{"formula": "cubic magnesium methanide (1 1 0) surface", "sg": "#225", "case": "11.5 Å film", "xc": "hybrid DFT (HSE06)", "calculated band gap [eV]": 1.2}
{"formula": "LaCo2B2", "sg": "I4/mmm", "case": "(100) surface, 7.1 Å film", "xc": "DFT (LDA)", "E_surf [J/m²]": 2.6}
{"formula": "tetragonal TaCo2Ni", "sg": "#123", "case": "neutral Ta-on-Ni antisite, 32-atom cell", "xc": "DFT (PBEsol)", "mean density of states in a window of roughly ±0.4 eV centred on EF [states/eV per atom]": 0.781, "total spin moment per cell [μ_B]": 0.000, "max. atomic spin moment ms [μ_B]": 0.000}
{"formula": "monoclinic TaZn2Al5", "sg": "#12", "case": "Hf atom occupying a Ta lattice site, 1 in 4", "xc": "vdW-DF-cx", "remark": "doubtful: it includes the strain energy of another functional's geometry", "substitution energy [eV]": -0.6}
{"formula": "cubic HfFeCo4", "sg": "#216", "case": "Al atom occupying a Co lattice site, 1 in 16", "xc": "hybrid DFT (HSE06)", "remark": "doubtful: the cell isn't fully relaxed", "substitution energy [eV]": -1.0}
{"formula": "trigonal HfZrSbAs", "sg": "#164", "case": "neutral Hf-on-Sb antisite, 32-atom cell, from the pure elements", "xc": "DFT (PBEsol)", "formation energy E_f [eV]": 4.7}
{"formula": "monoclinic Sc3AsTe3 (0 1 0) surface", "sg": "#11", "case": "7.9 Å film", "xc": "DFT (LDA)", "calculated band gap [eV]": 0.5}
{"formula": "Hf2SnSSe5", "sg": "P3m1", "case": "neutral Se vacancy (site 2 of 5), 36-atom cell", "xc": "rVV10", "remark": "doubtful: the moment doesn't fit the electron count, so bands are partly filled on this k-mesh", "total spin moment per cell [μ_B]": 1.111, "max. atomic spin moment ms [μ_B]": 0.135}
{"formula": "SbSe", "sg": "C2/m", "case": "sheet, 2 layers", "xc": "TM", "remark": "doubtful", "work function Φ [eV]": 4.7}
{"formula": "monoclinic Hf2Zr3SSe9", "sg": "#8", "xc": "PET-MAD-S 1.6+D3(BJ) (machine-learned potential)", "arithmetic mean of the Voigt and Reuss shear moduli [GPa]": 22.46, "E_Hill [GPa]": 55.46, "max. Γ phonon freq. (computed cell) [cm^-1]": 296.2, "mixing enthalpy with respect to Cm Hf5SSe9 and Cm Zr5SSe9 [meV per atom]": -0.121, "Poisson's ratio νH in the Hill approximation": 0.235}
{"formula": "tetragonal Mg2TiGa", "sg": "#123", "case": "neutral Ti vacancy defect, 32-atom cell", "xc": "DFT (LDA)", "mean density of states in a window of roughly ±0.4 eV centred on EF [states/eV per atom]": 0.591}
{"formula": "Sn4GeTe5", "sg": "C2/m", "case": "neutral Sn vacancy (site 2 of 2), 30-atom cell, from the pure elements", "xc": "hybrid DFT (HSE06)", "remark": "doubtful: it includes the strain energy of another functional's geometry", "formation energy E_f [eV]": 0.5}
{"formula": "tetragonal gadolinium copper oxide", "sg": "#139", "xc": "DFT (PBEsol)", "mean density of states in a window of roughly ±0.2 eV centred on EF [states/eV per atom]": 0.108, "spin polarization near the Fermi level [%]": 9.12, "max. atomic spin moment ms [μ_B]": 6.769}
{"formula": "orthorhombic BaTeS3 (0 0 1) surface", "sg": "#62", "case": "5.5 Å film", "xc": "r2SCAN+SOC", "remark": "doubtful: it includes the strain energy of another functional's geometry", "E_surf [J/m²]": 0.3}
{"formula": "YScGa", "case": "(100) thin film, about 8 Å thick (on the ordered crystal's own axes), with In for the outermost Ga", "xc": "DFT (PBEsol)", "work function Φ [eV]": 4.1}
{"formula": "hexagonal RhNiP (10-10) surface", "sg": "#189", "case": "10.2 Å film", "xc": "r2SCAN+rVV10", "mean density of states in a window of roughly ±0.2 eV centred on EF [states/eV per atom]": 0.603}
{"formula": "triclinic In5Ga3Te2Se6", "sg": "#1", "case": "Pb atom occupying an In lattice site (site 1 of 5), 1 in 10", "xc": "r2SCAN+D3(BJ)", "substitution energy [eV]": 1.4}
{"formula": "D022 titanium trialuminide", "case": "Pt atom occupying an Al lattice site (site 2 of 2), 1 in 27", "xc": "DFT (PBEsol)", "substitution energy [eV]": -0.8}
{"formula": "Co3Pt3Ni2", "sg": "Immm", "xc": "hybrid DFT (HSE06)", "remark": "doubtful: the cells may be in different spin or electronic states, so their differences needn't come from the stated change", "total magnetic moment per atom [μB per atom]": 1.1}
{"formula": "tetragonal lead(II) titanate", "xc": "DFT (PBEsol)", "remark": "doubtful: it relaxed to a cell whose proportions differ from the given one's by over 8%", "absorption edge at α = 10 μm⁻¹ [eV]": 3.063, "R at 589 nm [%]": 25.04, "index of refraction at 589 nm": 3.003, "absorption index k at 589 nm": 0.001, "index of refraction at 193 nm": 2.537, "absorption index k at 193 nm": 2.048, "observed": "refractive index 2.668 (ceramic, at 633 nm, 300 K, ellipsometry)"}
{"formula": "rhombohedral YSc2N (11-20) surface", "sg": "#166", "case": "4.9 Å film", "xc": "DFT (r2SCAN)", "E_surf [J/m²]": 1.4}
{"formula": "calcium metagermanate perovskite (0 0 1) surface", "sg": "#62", "case": "5.3 Å film", "xc": "DFT (PBEsol)", "ionization potential [eV]": 5.1}
{"formula": "Sc2Ge2Se5", "sg": "Cm", "case": "(010) surface, 10.9 Å film", "xc": "DFT (r2SCAN)", "ionization potential [eV]": 5.3}
{"formula": "Zr3CoRh2Cu3Si6", "sg": "F222", "xc": "BEEF-vdW", "calculated band gap [eV]": 0.0}